GaCuSeTe in No. 9
functional: PET-OMAD-S (machine-learned potential)
formation energy: -0.33 eV atom⁻¹

Pt in Fm-3m, (111) surface, 6.9 Å film
functional: PBE
N(E) within ~0.2 eV of EF: 2.256 states/eV per atom

CdSe in No. 225
functional: PET-OMat-S (machine-learned potential)
volume: 23.7 A^3/atom
lab value: CdSe (P63mc): volume = 28.05 Å³/atom (diffraction)

NbTaY2O8 in No. 5
functional: PBE
calculated widest DOS gap near the Fermi level EF: 3.661 eV
calculated HOMO-LUMO energy gap ΔEHL: 3.661 eV

NbTiZrN3 in No. 44, neutral nitrogen vacancy defect (VN) (site 1 of 3), vs. pure elements, 30 atoms/cell
functional: MACE-MPA-0 (machine-learned potential)
formation enthalpy: 1.97 eV

Zn3MgAg2 in No. 63
functional: LDA
calculated band gap Eg: 0.00 eV

GaP(0001) surface in No. 166, thickness t = 12.9 Å
functional: PBE
work function Φ: 4.39 eV
lab value: GaP (F-43m): work function = 4.7 eV

FeNaAs(100) surface in No. 129, thickness t = 9.7 Å
functional: SCAN
remark: doubtful: it includes the strain energy of another functional's geometry
E_surf: 1.15 J m⁻²

C15 Fe2Hf in No. 227
functional: rev-vdW-DF2
N(E) within ~0.4 eV of EF: 0.875 states/eV per atom
near-EF spin polarization: -10.26 %
max. atomic spin moment ms: 1.825 μ_B

HfWC, (11-20) film, about 8 Å thick, with Zr for the outermost Hf
functional: PBEsol
N(E) within ~0.2 eV of EF: 0.697 states/eV per atom

CuAu4 in No. 166, platinum-on-gold substitution (PtAu) (next to 12 Au), substituted fraction x = 1/28
functional: PBE
ΔE_sub: 0.09 eV

MoWTe4 in C2/m
functional: r2SCAN+rVV10
formation energy: -0.20 eV atom⁻¹

Au2AgNaF8 in No. 97
functional: HSE06
remark: doubtful: it includes the strain energy of another functional's geometry
mixing energy relative to AgAuF4 and NaAuF4 in the I4/mcm structure: 1.154 meV per atom

TaAlO4 in No. 60
functional: PBE0@PBE
calculated band gap Eg: 6.01 eV

NbTa2Ge4Si2 in No. 21
functional: PBE
volume: 15.8 A^3/atom

CsCl(110) surface in No. 221, thickness t = 16.8 Å
functional: PBE+D4
ionisation energy: 5.17 eV
lab value: CsCl (Pm-3m): ionisation energy = 7.71 eV (photoelectric threshold)